DFT results

Compound & Symmetry & Case & Theory & Remark & Result & expt. \\
\hline
MnPtPdNi5 & Pmmm & - & DFT-PBEsol & - & density of states within about 0.2 eV of the Fermi energy 1.499 states/eV per atom; spin polarisation in the vicinity of the Fermi level -39.54 %; largest single-site spin moment (m_max) 3.324 μB & - \\
CaCdSn2 & P4/mmm & -1.2% equibiaxial strain in (001) & PBE+SOC & - & density of states within about 0.2 eV of the Fermi energy 0.430 states/eV per atom & - \\
Ni2Cu2N & P4/mmm & - & r2SCAN+rVV10 & doubtful & density of states within about 0.2 eV of the Fermi energy 0.414 states/eV per atom; spin polarisation in the vicinity of the Fermi level -42.42 % & - \\
ZrTe2 & P-3m1 & +0.75% equibiaxial strain in (0001) & PBE+D3(BJ) & - & density of states within about 0.2 eV of the Fermi energy 0.329 states/eV per atom; mean carrier speed at the Fermi energy 5.142 10⁵ m/s; strain energy 0.866 meV/atom; average in-plane normal stress (+ tensile, − compressive) 0.624 GPa & - \\
WMo2C3 & P-6m2 & - & DFT-r2SCAN & - & density of states within about 0.2 eV of the Fermi energy 0.184 states/eV per atom & - \\
W3GeSi5 & Cm & +1.2% equibiaxial strain in (001) & DFT-PBEsol & - & density of states within about 0.2 eV of the Fermi energy 0.123 states/eV per atom; strain energy 6.086 meV/atom; average in-plane normal stress (+ tensile, − compressive) 5.930 GPa & - \\
CoNi3Ge2Si2 & Pm & +1.6% biaxial strain in the (010) plane, other dimensions held & DFT (LDA) & - & density of states within about 0.2 eV of the Fermi energy 0.325 states/eV per atom & - \\
WMoO4 & Cmmm & - & DFT (LDA) & - & density of states within about 0.2 eV of the Fermi energy 0.310 states/eV per atom & - \\
K2WAuF6 & Fm-3m & - & SCAN & doubtful: a missing or small moment may come from starting with too little spin, or none & density of states within about 0.2 eV of the Fermi energy 1.113 states/eV per atom & - \\
La2AuZn & P4/mmm & +2.4% (001) biaxial strain, out-of-plane dimension fixed & DFT-r2SCAN & - & density of states within about 0.2 eV of the Fermi energy 0.837 states/eV per atom & - \\
In3La & Pm-3m & - & DFT-PBE & - & density of states within about 0.2 eV of the Fermi energy 0.544 states/eV per atom; Hill shear modulus 28.47 GPa; Young's modulus (Voigt–Reuss–Hill average) 71.74 GPa; Voigt-Reuss-Hill Poisson ratio ν_VRH 0.260; longitudinal sound speed in the polycrystalline material 3.472 km s⁻¹; transverse elastic wave velocity in the polycrystal 1.978 km s⁻¹ & - \\
TaVS5 & Pm & - & DFT-r2SCAN & - & density of states within about 0.2 eV of the Fermi energy 0.405 states/eV per atom & - \\
HfScW2Mo2 & Imm2 & - & DFT (LDA) & - & density of states within about 0.2 eV of the Fermi energy 0.691 states/eV per atom & - \\
TiTaC2 & Pmmn & +1.6% uniaxial strain along [100] & DFT-r2SCAN & - & density of states within about 0.2 eV of the Fermi energy 0.285 states/eV per atom; strain energy 4.542 meV/atom; axial stress under uniaxial loading (tensile positive) 8.313 GPa & - \\
P & Cmce & +1% (010) biaxial strain, out-of-plane dimension fixed & PBE+D3(BJ) & - & density of states within about 0.2 eV of the Fermi energy 0.040 states/eV per atom; strain energy 1.655 meV/atom; average in-plane normal stress (+ tensile, − compressive) 1.590 GPa & - \\
fcc Pb & - & - & DFT-PBE & - & density of states within about 0.2 eV of the Fermi energy 0.517 states/eV per atom; mean carrier speed at the Fermi energy 13.67 10⁵ m/s; Hill shear modulus 11.61 GPa; Young's modulus (Voigt–Reuss–Hill average) 31.77 GPa; second-order elastic constant C11 48.91 GPa; second-order elastic constant C12 35.97 GPa & shear modulus = 5.4 GPa (approximate), Young's modulus = 16 GPa, C11 = 49.5 GPa (single crystal), C12 = 41 GPa (single crystal, 298 K) \\
Co & Fm-3m & - & DFT-PBEsol & - & density of states within about 0.2 eV of the Fermi energy 1.140 states/eV per atom; mean carrier speed at the Fermi energy 3.774 10⁵ m/s; spin polarisation in the vicinity of the Fermi level -73.04 %; Hill shear modulus 117.8 GPa; Young's modulus (Voigt–Reuss–Hill average) 304.7 GPa; second-order elastic constant C11 337.7 GPa & Young's modulus = 199.7 GPa (β (fcc), 298 K), C11 = 225 GPa (298 K); Co (P63/mmc): shear modulus = 75 GPa \\
NbCrC & P3m1 & - & DFT-PBE & - & density of states within about 0.2 eV of the Fermi energy 0.494 states/eV per atom; mean carrier speed at the Fermi energy 3.666 10⁵ m/s & - \\
Ge3SiC2 & P3m1 & - & DFT (LDA) & - & density of states within about 0.2 eV of the Fermi energy 0.292 states/eV per atom & - \\
Ba2Ag2PBi & P-6m2 & -1.5% equibiaxial strain in (11-20) & DFT-PBE & doubtful & density of states within about 0.2 eV of the Fermi energy 0.070 states/eV per atom & - \\
V4C & Pm-3m & - & LAK & - & density of states within about 0.2 eV of the Fermi energy 1.116 states/eV per atom & - \\
HfTiB2 & Pmc2_1 & -3% equibiaxial strain in (001) & LAK & - & density of states within about 0.2 eV of the Fermi energy 0.396 states/eV per atom & - \\
GeSb2Se4 & R-3m & +1.12% shear strain between [11-20] and [0001] & DFT (LDA) & doubtful & density of states within about 0.2 eV of the Fermi energy 0.297 states/eV per atom & - \\
LiAuSn & P63/mmc & - & WC & - & density of states within about 0.2 eV of the Fermi energy 0.281 states/eV per atom & - \\